hybrid DFT (HSE06) predicts that a neutral C vacancy (site 1 of 4) in SnSi5C4Ge2 in Pmm2 (48-atom cell) has an average DOS within approximately ±0.4 eV of the Fermi level of 0.064 states/eV per atom.
DD-PBE0 gives Ba3V2O8 (barium orthovanadate) in R-3m a theoretical maximum gap around the Fermi energy of 6.133 eV and a theoretical E_gap (HOMO-LUMO) of 6.133 eV. In the lab, Ba3V2O8 (R-3m) shows a band gap of 3.57 eV (powder, UV-vis diffuse reflectance).
MS-B86bl predicts that CaYZn10 in Pmmm has an average DOS within approximately ±0.4 eV of the Fermi level of 0.309 states/eV per atom.
MACE-MPA-0 (machine-learned potential) gives Ag4ZnIn2 in C2/m a formation energy from the elements of 0.01 eV per atom.
hybrid DFT (HSE06) gives Rb2KAs in P63/mmc a volume of 41.2 Å3/atom.
DFT (r2SCAN) predicts that S substituting for O (site 2 of 4) in ScCu4In3O8 in P2/m (1 in every 16 substituted) has a ΔE_sub of 2.77 eV.
DFT (r2SCAN) gives MgIn9Ga2 in P4/mmm an average DOS within approximately ±0.4 eV of the Fermi level of 0.390 states/eV per atom.
DFT (r2SCAN) gives a neutral In-on-As antisite (site 3 of 3) in In6P2As3Sb in C2 (36-atom cell, μ_i = μ_i(pure element)) a formation energy E_f of 2.16 eV.
MACE-MPA-0 (machine-learned potential) gives Cu substituting for Ta in 1T-TaS2 in P-3m1 (1 in 9) (remark: doubtful: it includes the strain energy of another functional's geometry) a ΔE_sub of 2.93 eV.
r2SCAN+rVV10 predicts that Ca substituting for Bi in skippenite (Bi2Se2Te) in R-3m (1 in every 14 substituted) has a length of lattice vector a of 4.230 Å, a unit-cell parameter c of 29.76 Å, an average of the 6 shortest interatomic distances from the doping site of 3.071 Å and a ΔV/V (per-atom volumes) of -0.481 %.
DFT (r2SCAN) predicts that PdCu2Se4 in Imma has a length of lattice vector a of 7.114 Å, a unit-cell parameter b of 7.323 Å and a unit-cell parameter c of 10.64 Å.
HSE12s gives Co4PtNi in P6/mmm a theoretical electronic band gap of 0.00 eV.
hybrid DFT (HSE06) predicts that W substituting for Mo (site 1 of 2) in ZnMo2O7 in P21 (25% W doping) has a theoretical maximum gap around the Fermi energy of 5.469 eV and a theoretical E_gap (HOMO-LUMO) of 5.469 eV.
N12-SX gives a (10-10) slab of hexagonal beryllium nitride (7.4 Å thick layer) a theoretical lowest direct bandgap of 4.063 eV. In experiments on Be3N2 (Ia-3), the band gap is 3.8 eV (film, ellipsometry).
r2SCAN-L predicts that NaTlS2 in C2/m has a volume of 22.1 Å3/atom.
DFT (r2SCAN) gives TaRu in P4/mmm a volume of 15.8 Å3/atom. In experiments on it, the volume is 15.37 Å³/atom (diffraction).